crystal & space group & case & theory & result & measured \\
\hline
CsLiSO4 & F-43m & - & MACE-MPA-0 (machine-learned potential) & lowest optical phonon at the zone centre (negative if imaginary) 46.25 cm⁻¹ & - \\
SbClBr2 & P1, no. 1 & - & PET-MAD-S 1.6+D3(BJ) (machine-learned potential) & lowest optical phonon at the zone centre (negative if imaginary) 46.23 cm⁻¹ & - \\
Pd3AuW2 & Pmm2, no. 25 & - & HSE06 & lowest optical phonon at the zone centre (negative if imaginary) 71.68 cm⁻¹ & - \\
Bi4CdZnSr4 & Cm, no. 8 & +1.2% biaxial strain in the (001) plane & PBEsol & lowest optical phonon at the zone centre (negative if imaginary) 40.17 cm⁻¹ & - \\
Ca4Si2Se7S & Pm & +0.8% biaxial strain in the (100) plane & r²SCAN & lowest optical phonon at the zone centre (negative if imaginary) 15.05 cm⁻¹; mean electronic relative permittivity 5.321; long-wavelength refractive index (mean over directions) 2.307 & - \\
V2Zr4C3 & P31m, no. 157 & - & PBEsol & lowest optical phonon at the zone centre (negative if imaginary) 146.3 cm⁻¹ & - \\
Fe2Sr2OS2Cl2 & I4/mmm, no. 139 & +2% uniaxial strain along [001] & PBEsol & lowest optical phonon at the zone centre (negative if imaginary) -54.08 cm⁻¹ & - \\
Tl2NaKI4 & P2/m, no. 10 & +1.5% uniaxial strain along [100] & PBEsol & lowest optical phonon at the zone centre (negative if imaginary) 20.58 cm⁻¹; mean electronic relative permittivity 4.379; long-wavelength refractive index (mean over directions) 2.093 & - \\
Sr4BeCdP2As2 & Pm & - & MACE-MPA-0 (machine-learned potential) & lowest optical phonon at the zone centre (negative if imaginary) 47.57 cm⁻¹ & - \\
Zn2CaP2 & P-3m1, no. 164 & -3% biaxial strain in the (0001) plane & PBEsol & lowest optical phonon at the zone centre (negative if imaginary) 91.29 cm⁻¹; mean lattice thermal conductivity at 300 K 7.678 W/(m K); lattice thermal conductivity across the c axis at 300 K 8.834 W/(m K); mean lattice thermal conductivity at 300 K with a single isotope of each element 7.923 W/(m K) & unstrained Zn2CaP2 (P-3m1): thermal conductivity = 3.3 W/(m K) (295 K, experimental lattice thermal conductivity) \\
Al2Ga3As4Sb & Imm2, no. 44 & - & GFN1-xTB (tight binding) & lowest optical phonon at the zone centre (negative if imaginary) 10.86 cm⁻¹ & - \\
Hf2Ge & I4/mcm, no. 140 & +3% shear strain between [001] and [110] & PET-OMAD-S (machine-learned potential) & lowest optical phonon at the zone centre (negative if imaginary) 81.16 cm⁻¹ & - \\
Ni2GeO6 & C2/m, no. 12 & on the lattice of Pd2GeO6 & r2SCAN+rVV10 & lowest optical phonon at the zone centre (negative if imaginary) 143.6 cm⁻¹ & - \\
PdY & Cmcm, no. 63 & +1.2% uniaxial strain along [010] & HSE06 & lowest optical phonon at the zone centre (negative if imaginary) 90.46 cm⁻¹ & - \\
In2CaTe4 & I4/m, no. 87 & - & r²SCAN & lowest optical phonon at the zone centre (negative if imaginary) -37.21 cm⁻¹ & - \\
Ti3N2 & R3m, no. 160 & - & PBEsol & lowest optical phonon at the zone centre (negative if imaginary) 101.6 cm⁻¹ & - \\